[EAM (force field)] TiTaMo₂ in F4̄3m: shear modulus (VRH average) = 84.54 GPa, E_Hill = 223.4 GPa, elastic constant C11 = 296.0 GPa, elastic constant C12 = 163.9 GPa, elastic constant C44 = 99.72 GPa, ν_H = 0.321
[MACE-MPA-0 (machine-learned potential)] Mg₃Pd₂In in P4/mmm: B_0 = 59 GPa
[r²SCAN+D3(BJ)] beta-InSe in P6₃/mmc, -1% [11̄00] uniaxial strain (remark: without LO-TO splitting): highest phonon wavenumber at q = 0 (without LO–TO splitting) = 230 cm-1; vs experiment: unstrained InSe (P63/mmc): highest zone-centre phonon = 227 cm⁻¹ (micro-Raman at room temperature)
[MACE-MPA-0 (machine-learned potential)] Pb₂SnSeS₂ in C2/c: atomic volume = 27.5 Å3/atom
[r²SCAN+SOC] Sc3GaAl2N6 in P3m1 (remark: doubtful): hole eff. mass (directional harmonic avg.) = 0.868 mₑ
[PET-OMat-S (machine-learned potential)] Fe₃Pt₃Sb₂As in P6̄: atomic volume = 17.9 Å3/atom
[r²SCAN+D3(BJ)] Sr₂AuP in R3m (remark: doubtful: it includes the strain energy of another functional's geometry): formation energy per atom = -1.00 eV atom⁻¹
[PBE0] CsRb₂MgCl₅ in Immm, lattice parameters set to CsRb₂MgBr₅ values: theoretical energy gap = 6.17 eV